Measurements on unstrained CeO2 (cubic fluorite, Fm-3m) find a smallest direct gap of 3.27 eV (powder, UV-vis absorption).
Task: estimate the DD-r2SCANH result for ceria (CeO2) (Fm-3m) (+2% biaxial strain in the (001) plane).
Answer: calculated minimum vertical band gap 3.214 eV

Task: estimate the sX-LDA result for the potassium silver rhodium fluoride KAg2RhF6 (R-3, no. 148) (in the unit cell of RbAg2RhF6).
Answer: calculated minimum vertical band gap 4.253 eV